Calculated properties

r2SCAN gives LaY₃Pd₄O₁₀ in Pm a density of 7.112 g/cm³, a mean distance to the nearest neighbour of 2.094 Å, a lattice constant a of 6.477 Å, a lattice constant b of 5.511 Å, a lattice constant c of 6.484 Å and a β of the conventional cell of 90.13 °.

r2SCAN predicts that Bi₄O₇ in P-1 ((001) in-plane biaxial strain of -2%) has a lowest optical phonon at the zone centre (negative if imaginary) of 53.54 cm⁻¹, a mean electronic relative permittivity of 6.157 and a long-wavelength refractive index (mean over directions) of 2.481.

HSE06 predicts that LaNiRuSn2 in I-4m2 has a formation energy of -0.48 eV per atom.

HSE06 predicts that Mn2NiPt9 in P-3m1 has a density of states within about 0.4 eV of the Fermi level of 0.585 states/eV per atom, a spin polarisation near the Fermi level of -6.29 % and a largest spin moment on one atom of 4.353 μB.

PBEsol predicts that HfSiC₂ in P3m1 has a mean electron effective mass of 0.34 electron masses.

HSE06 predicts that Ta4CO in C2/m has a volume of 13.6 Å³ per atom.

r2SCAN predicts that ordered K₀.₅Na₀.₅NbO₃ in Pm ((001) in-plane biaxial strain of -2.25%, no out-of-plane cell relaxation) has an energy relative to the unstrained cell of 15.42 meV/atom and a mean in-plane stress, positive in tension of -9.218 GPa.

PBEsol predicts that Ca₂PI in R-3m has a volume of 28.5 Å³ per atom. Experimentally, it has a volume of 29.75 Å³/atom (diffraction).

MACE-MPA-0 (machine-learned potential) predicts that CrMn₂Pd in Fm-3m (remark: doubtful: the cell is unstable against strain in DFT) has a longitudinal speed of sound in a polycrystal of 5.051 km/s, a transverse speed of sound in a polycrystal of 2.550 km/s and an elastic Debye temperature of 353.9 K.

PET-MAD-S 1.6 (machine-learned potential) predicts that ordered Si₀.₅Sn₀.₅ in Iba2 has a volume of 24.7 Å³ per atom.

r2SCAN predicts that ordered Mg₀.₇₅Hg₀.₂₅S in P-43m (at 4 GPa) (remark: without LO-TO splitting) has a highest zone-center phonon frequency of 386 cm⁻¹.

WC gives Ti4RhAu in P4/mmm a formation energy of -0.50 eV per atom.

HSEsol gives CaZnAuAl in Cmc2₁ a density of states within about 0.2 eV of the Fermi level of 0.405 states/eV per atom.

HSEsol predicts that Cs₂NaZnF₆ in Fm-3m (at 8 GPa) has a lowest optical phonon at the zone centre (negative if imaginary) of -383.1 cm⁻¹.

vdW-DF-cx gives HfSnPt₂Se₈ in P2/m (uniaxial [100] strain of -2.4%) a volume of 23.3 Å³ per atom.

r2SCAN gives IrSbP in P2₁/c ((001) in-plane biaxial strain of -1.5%) a lattice constant a of 6.151 Å, a lattice constant b of 6.099 Å, a lattice constant c of 6.290 Å, a density of 10.46 g/cm³, a mean distance to the nearest neighbour of 2.400 Å and a shortest distance from P to its first shell of neighbours of 2.335 Å.